DFT results

Crystal; Space group; measured; Method; Result
BaPt; P63/mmc, hexagonal; -; DFT (r2SCAN); "density 9.05 g/cm³; energy above competing phases -62 meV/atom; cohesive energy 4.75 eV/atom; states at Fermi level 0.25 per eV per atom"
LiTaSiO5; Cc, monoclinic; LiTaSiO5 (P21/c): volume 11.91 Å³/atom (diffraction); DFT (r2SCAN); volume 12.0 Å³/atom
BaPb3Se4; I4/mmm, tetragonal; -; r2SCAN+rVV10; mean electron effective mass 0.19 m_e
NaBeBN2; Fmmm, orthorhombic; -; DFT (r2SCAN); "electronic permittivity 3.69; lowest optical vibration at Γ 145 cm⁻¹; highest vibration at Γ, with the longitudinal shift 1486 cm⁻¹; mean frequency of the polar vibrations 251 cm⁻¹"